Calculated properties

SnSiO3 [R32] by SevenNet-0 (machine-learned potential) => atomic volume 11.0 Å³ per atom
Nb4C3 [R-3m] by DFT-PBE (remark: doubtful: it includes the strain energy of another functional's geometry) => heat of formation -0.62 eV atom⁻¹
GaAlNP [P3m1] by MACE-MPA-0 (machine-learned potential) => heat of formation -0.50 eV atom⁻¹
In5AlP4As2 [P3m1], (0001)-plane biaxial strain: -3% by DFT (r2SCAN) => atomic volume 24.6 Å³ per atom
Zr2TiSiO8 [Cmm2] by DFT (r2SCAN) => directionally averaged hole effective mass (harmonic mean) 2.335 m0
Sn2SeTe, sheet, +2% biaxial strain in its plane by DFT-PBE (remark: doubtful) => directionally averaged hole effective mass (harmonic mean) 0.092 m0
GaTa [Cmmm] by DFT-PBE => atomic volume 16.8 Å³ per atom
GaInPSb [R3m], -0.8% uniaxial strain parallel to [0001] by revPBE+D3 => E(ε) − E(0) 0.595 meV atom⁻¹, applied uniaxial stress (σ > 0 for tension) -0.841 GPa
Ti2Sn2S7Se, isolated sheet, εxx = +3.2%, other strain components zero, x ∥ shortest lattice vector by DFT-PBEsol => work function φ 6.13 eV
BaPbSn2F8, isolated sheet, -1.5% in-plane biaxial strain by PET-MAD-S 1.6+D3(BJ) (machine-learned potential) => E(ε) − E(0) 2.535 meV atom⁻¹, average in-plane stress (tensile positive) -1.006 N/m
K3TeF [Pm-3m], -1.2% biaxial strain in the (001) plane by PBE+D3 (remark: doubtful) => atomic volume 28.4 Å³ per atom
ordered InP0.5Sb0.5 [P-4m2], lattice parameters set to In2PAs values by DFT (r2SCAN) => lowest optical phonon frequency at Γ (imaginary shown as negative) 31.51 1/cm
CuAu-I ordered InGaAs2 [P-4m2] by MACE-MPA-0 (machine-learned potential) => atomic volume 26.8 Å³ per atom
InGaN2 [P3m1] by DFT-PBE (remark: doubtful: the gap is so narrow that the bands may be crossed or inverted) => calculated minimum direct band gap 0.135 eV [experiment: In0.5Ga0.5N (alloy, wurtzite, P63mc): band gap = 1.75 eV (film, 295 K, optical absorption)]
Ta3Cr3Ga5 [P63/mmc] by DFT-PBE => atomic volume 16.0 Å³ per atom
Au3Cu3In2 [Amm2] by DFT-PBE (remark: doubtful: it includes the strain energy of another functional's geometry) => heat of formation 0.00 eV atom⁻¹
Ga3PAs2 [Cm], +2% uniaxial strain along [010] by HSE06@PBE => calculated minimum direct band gap 1.181 eV
ordered Hf0.25Ti0.75Si [Pmmm] by DFT-PBE => atomic volume 15.5 Å³ per atom
Sr4Bi2O [I4/mmm] by DFT-PBEsol => calculated VBM–CBM gap 0.86 eV
WCoNiPdSi8 [R3m] by PET-OMat-S (machine-learned potential) => shear modulus (VRH average) 49.93 GPa, E_VRH 134.7 GPa, elastic constant C11 205.1 GPa, elastic constant C12 131.3 GPa, elastic constant C13 103.9 GPa, elastic constant C33 250.9 GPa
MnBi2S4, isolated sheet by hybrid DFT (HSE06) => calculated VBM–CBM gap 1.86 eV
V5Ag7O12 [C2] by PBE+U => heat of formation -1.34 eV atom⁻¹
InAlCO [P63mc] by DFT-PBE => directionally averaged hole effective mass (harmonic mean) 0.471 m0
In3Ga2As5 [R3m], +0.8% biaxial strain in the (11-20) plane by DFT (r2SCAN) => E(ε) − E(0) 1.223 meV atom⁻¹, avg. in-plane stress (+ = tension) 0.967 GPa
TaNbMo2 [P2/m] by DFT-PBEsol => near-Fermi-level density of states (DOS, window half-width ≈ 0.2 eV) 0.644 states/eV per atom, Fermi velocity averaged over the Fermi surface 6.325 10⁵ m/s, ħω_p (directional average) 7.840 eV, ρ × λ (directional average) 6.798 10⁻¹⁶ Ω m²
vanadium(IV) sulfide (VS2), isolated sheet by DFT (LDA) => near-Fermi-level density of states (DOS, window half-width ≈ 0.2 eV) 0.769 states/eV per atom
CdZn2SeTe2 [Cm], (010)-plane biaxial strain: -1.2% by PET-OMat-S (machine-learned potential) => atomic volume 29.1 Å³ per atom
HfPtS4 [P2/m], (100)-plane biaxial strain: -2.4% by rev-vdW-DF2 => atomic volume 19.8 Å³ per atom
ordered Hf0.25Zr0.75O2 [I-42m], under an applied pressure of 3 GPa by DFT (r2SCAN) => atomic volume 11.1 Å³ per atom
W3TeO12 [Pmm2] by DFT (r2SCAN) (remark: doubtful) => electron effective mass m* 0.57 m0
cubic lead zirconium oxide, under an applied pressure of 8 GPa by DFT-PBEsol => atomic volume 13.5 Å³ per atom [experiment: PbZrO3 (Pbam) at ambient pressure: volume = 14.27 Å³/atom (100 K, diffraction)]
Zr4Al3C6 [P63/mmc], -3% uniaxial strain parallel to [0001] by DFT (r2SCAN) => average lateral strain 0.572 %